First-principles data

DFT-r2SCAN gives LiPt4Sc5 in #123 (under biaxial strain of -0.8% in the (001) plane) an out-of-plane strain ε⊥ for the (001) orientation of 0.618 %.

DFT-HSE06 predicts that Ru3Ge in #221 has a ΔEf of 0.1 eV atom⁻¹.

BEEF-vdW gives LiNbO3-type SnZnO3 in #161 (under biaxial strain of -0.75% in the (11-20) plane) a strain energy per atom of 1.240 meV/atom and a mean in-plane stress σ∥ (positive = tensile) of -2.019 GPa.

DFT-HSE06 predicts that Cs2CaZn2S4 in C2/m has a calculated energy band gap of 3.6 eV.

r2SCAN+SOC predicts that In4Ag5Ni in #12 (under biaxial strain of -1.2% in the (001) plane) has a calculated energy band gap of 0.0 eV.

HSEsol gives VNaF3 in #74 a net magnetic moment μ of 0.6 μ_B/atom.

HSE06+D3 predicts that Pt2HfS2Se4 in #156 (at 0.5 GPa) has a calculated energy band gap of 0.6 eV.

DFT-r2SCAN predicts that beta-TiAl2O5 in #63 (ε_[001] = -1%, uniaxial) has a reciprocal of the direction-averaged inverse hole effective mass of 1.034 mₑ, a strain energy per atom of 0.891 meV/atom and a uniaxial stress (+ tensile, − compressive) of -2.574 GPa.

DFT-PBEsol predicts that Al4InNSb4 in #82 (at 1 GPa) has a calculated minimum direct energy gap of 0.714 eV.

DFT-HSE06 predicts that Ruddlesden-Popper TiSr2O4 in #139 has a calculated energy band gap of 3.5 eV. In the lab, it shows a band gap of 3.33 eV (Ruddlesden-Popper n=1 layered perovskite, tetragonal, powder, UV-Vis diffuse reflectance).

DFT (LDA) predicts that HgGeSe in #31 (under biaxial strain of +1.2% in the (001) plane) (remark: doubtful) has a strain energy per atom of 1.416 meV/atom.

HSEsol gives TiZr2SrBa2O9 in #164 a calculated energy band gap of 4.0 eV.